DFT results

Q: What does AM05 give for calcite-type ScBO<sub>3</sub> in No. 167?
A: The electron effective mass is 1.43 m_e.

Q: What does DFT (PBEsol) give for wurtzite InP?
A: The volume is 25.4 Å³/atom.
As measured, InP (F-43m) has a volume of 25.41 Å³/atom (diffraction).

Q: What does DFT (PBE) give for PbFCl-type SrFCl?
A: The volume is 20.5 Å³/atom.
As measured, it has a volume of 19.74 Å³/atom (diffraction).

Q: What does SCAN give for 4H-SiC in P63mc?
A: The calculated band gap is 2.59 eV.
As measured, it has a band gap of 3.1 eV (4H, 298 K).

Task: estimate the PET-OMat-S (machine-learned potential) result for alpha-Si<sub>3</sub>N<sub>4</sub> ((11-20) biaxial strain, ε<sub>∥</sub> = +3%, ε<sub>⊥</sub> = 0).
Answer: energy relative to the unstrained cell 30.16 meV/atom and mean in-plane stress, positive in tension 14.35 GPa

Q: What does PBE+D3(BJ) give for SnMo<sub>3</sub>S<sub>8</sub> in No. 44 (+1.5% isotropic strain within the (010) plane)?
A: The lattice constant a is 3.275 Å, the lattice constant b is 23.66 Å, the lattice constant c is 5.884 Å, the density is 4.830 g/cm³, the mean distance to the nearest neighbour is 2.434 Å and the shortest distance from S to its first shell of neighbours is 2.406 Å.

Task: estimate the SevenNet-l3i5 (machine-learned potential) result for InTiMgC in No. 187.
Answer: lowest optical phonon at the zone centre (negative if imaginary) 31.76 cm⁻¹

Task: estimate the AM05 result for AlSc<sub>2</sub>N<sub>3</sub> in No. 12 (remark: doubtful: it includes the strain energy of another functional's geometry).
Answer: energy relative to the Immm order -8.544 meV/atom

Q: What does DFT (PBE) give for Al<sub>3</sub>Ni<sub>2</sub>Y in No. 191 (-4.5% isotropic strain within the (11-20) plane) (remark: doubtful: the average over energy may be far from the value at the Fermi level itself, and can even change the other way)?
A: The density of states within about 0.4 eV of the Fermi level is 0.483 states/eV per atom.

Q: What does SevenNet-l3i5 (machine-learned potential) give for Cr5P4I4 in P3m1 (+1% biaxial strain in the (0001) plane)?
A: The energy relative to the unstrained cell is 1.257 meV/atom and the mean in-plane stress, positive in tension is 0.837 GPa.

Task: estimate the DFT-LDA result for SrLi<sub>2</sub>GeS<sub>4</sub> in No. 121 (-0.8% isotropic strain within the (001) plane).
Answer: hole mass (harmonic mean over directions) 0.741 m_e, energy relative to the unstrained cell 0.856 meV/atom and mean in-plane stress, positive in tension -0.799 GPa

Q: What does DFT (PBE) give for Ca<sub>2</sub>Sb in No. 139 (remark: doubtful: so small a gap may close between the k-points)?
A: The calculated band gap is 0.04 eV.

Q: What does DFT (PBEsol) give for corundum-type In2O3 in R-3c (+3.6% biaxial strain in the (0001) plane)?
A: The energy relative to the unstrained cell is 30.88 meV/atom and the mean in-plane stress, positive in tension is 10.27 GPa.

Task: estimate the rVV10 result for RePtW<sub>2</sub>S<sub>8</sub> in No. 156.
Answer: density 7.353 g/cm³, mean distance to the nearest neighbour 2.446 Å, lattice constant a 3.275 Å, lattice constant c 24.45 Å and mean distance from the Pt site to its 6 nearest neighbours 2.459 Å

Q: What does DFT (PBE) give for CuCrS2 in P-3m1?
A: The largest spin moment on one atom is 2.705 μB.
In the lab, CuCrS2 (R3m) shows an ordered moment of 2.37 μB (for Cr, by neutron diffraction).

Q: What does DFT-LDA give for YGe<sub>2</sub>SbTe<sub>5</sub> in No. 156?
A: The hole mass (harmonic mean over directions) is 0.158 m_e.